## trigonal ordered In₀.₅Ga₀.₅As₀.₂₅Sb₀.₇₅ [P3m1]
r²SCAN results
lattice constant a: 4.398 Å
lattice constant c: 14.56 Å
density: 5.510 g/cm³
mean distance to the nearest neighbour: 2.681 Å
shortest distance between two atoms: 2.631 Å

## tetragonal La₄SnSe₃ [I4/mmm]
PBEsol results
density of states within about 0.4 eV of the Fermi level: 0.500 states/eV per atom

## CeIrSb [Pnma], (010) surface, 6.8 Å film
PET-OMat-S (machine-learned potential) results
surface energy: 0.88 J/m²

## tetragonal BaIn₂O₄ [I4₁/amd], phosphorus replacing oxygen, site fraction 1/16
mBEEF results
calculated widest gap near the Fermi level: 0.697 eV
calculated gap between filled and empty levels: 0.386 eV
lab value: undoped BaIn2O4 (monoclinic, P21/c): band gap 2.8 eV (powder, diffuse reflectance)

## tetragonal BaPd₂Sb₂ [P4/nmm], (1 0 0) slab, 9.4 Å thin film
r²SCAN results
mean distance to the nearest neighbour: 2.771 Å
distance between the film's outermost nuclei: 7.386 Å
shortest distance between two atoms: 2.598 Å

## monoclinic RbAg₃Te₂ [C2/m], (1 1 0) slab, 13.0 Å thin film
r²SCAN results
ionization energy: 4.20 eV

## Mg₃Ir₂Ag, (110) film, ≈11-Å-thick layer with the outermost Ag substituted by Pd, indices in the ordered crystal's lattice basis
HSE06 results
calculated band gap: 0.00 eV

## Mg2MoPd9 [P4/mmm]
r2SCAN+SOC results
density of states within about 0.4 eV of the Fermi level: 0.727 states/eV per atom